{"formula": "VSiC2", "sg": "P3m1", "case": "P substituting for C (next to 1 Si and 3 V), 5.56% P", "xc": "DFT (PBEsol)", "density of states within about 0.4 eV of the Fermi level [states/eV per atom]": 0.495, "net spin moment of the cell [μB]": 0.005, "largest spin moment on one atom [μB]": 0.001}
{"formula": "NbWS₄", "case": "neutral sulfur vacancy (V_S) (next to 1 Nb and 2 W) in a sheet, 36-atom supercell", "xc": "r2SCAN meta-GGA", "density of states within about 0.4 eV of the Fermi level [states/eV per atom]": 0.352}
{"formula": "YLuB₄C₄", "sg": "#83", "case": "neutral carbon vacancy (V_C), 40-atom supercell", "xc": "rev-vdW-DF2", "density of states within about 0.4 eV of the Fermi level [states/eV per atom]": 0.175}
{"formula": "NbCo₂", "sg": "#141", "case": "manganese substituting for cobalt (Mn_Co), 6.25% Mn doping, -1% biaxial strain in the (001) plane", "xc": "DFT (PBE)", "density of states within about 0.4 eV of the Fermi level [states/eV per atom]": 1.513, "spin polarisation near the Fermi level [%]": -3.37, "net spin moment of the cell [μB]": 4.058, "largest spin moment on one atom [μB]": 1.542}
{"formula": "B2 nickel monoaluminide", "sg": "#221", "xc": "DFT (PBEsol)", "density of states within about 0.4 eV of the Fermi level [states/eV per atom]": 0.442}
{"formula": "LaAu", "sg": "#63", "case": "biaxially strained by -0.5% in the (001) plane", "xc": "vdW-DF", "density of states within about 0.4 eV of the Fermi level [states/eV per atom]": 0.823}
{"formula": "GaSb (gallium(III) antimonide)", "sg": "#119", "case": "tin substituting for gallium (Sn_Ga), with 25% tin", "xc": "PBE+D3", "density of states within about 0.4 eV of the Fermi level [states/eV per atom]": 0.442}
{"formula": "Ta₂WMoP₄", "sg": "#38", "case": "neutral phosphorus vacancy (V_P) (next to 1 Mo, 4 Ta and 1 W), 24-atom supercell", "xc": "r2SCAN meta-GGA", "density of states within about 0.4 eV of the Fermi level [states/eV per atom]": 0.429}
{"formula": "Ca₂N (calcium subnitride)", "sg": "#166", "xc": "r2SCAN meta-GGA", "density of states within about 0.4 eV of the Fermi level [states/eV per atom]": 0.272}
{"formula": "W₂TaMo", "sg": "#40", "xc": "DFT (PBE)", "density of states within about 0.4 eV of the Fermi level [states/eV per atom]": 0.701}
{"formula": "TaNbSi₂C₄", "sg": "#156", "xc": "DFT (PBEsol)", "density of states within about 0.4 eV of the Fermi level [states/eV per atom]": 0.367}
{"formula": "hexagonal MnFeP", "sg": "P-62m", "xc": "DFT (PBEsol)", "density of states within about 0.4 eV of the Fermi level [states/eV per atom]": 0.761, "spin polarisation near the Fermi level [%]": -29.18, "largest spin moment on one atom [μB]": 2.774, "lab value": "MnFeP (Pnma): ordered moment 2.6 μB (for Mn)"}